[PET-OMAD-S (machine-learned potential)] paraelectric LiNbO3, at 4 GPa: atomic volume = 10 Å^3/atom [experimental value: LiNbO3 (R-3c) at ambient pressure: volume = 10.29 Å³/atom (diffraction)]
[PBEsol] Si2CGe in P3m1, -3.6% uniaxial strain along [0001]: atomic volume = 15 Å^3/atom
[MACE-MPA-0 (machine-learned potential)] TiTaNb2N4 in R-3m: atomic volume = 11 Å^3/atom
[r2SCAN+rVV10] NiPS3 in C2/m, +1% biaxial strain in the (001) plane: atomic volume = 19 Å^3/atom
[PBE] ordered Ba0.5Sr0.5In3 in Fm-3m: atomic volume = 30 Å^3/atom
[SevenNet-0 (machine-learned potential)] Ga4Al2N5Sb in P3m1: atomic volume = 14 Å^3/atom
[r²SCAN] TiNbGe2 in Cmmm, -0.5% biaxial strain in the (001) plane: atomic volume = 16 Å^3/atom
[LDA] Pb2ZrGeN4 in Cm, -1% biaxial strain in the (100) plane: atomic volume = 15 Å^3/atom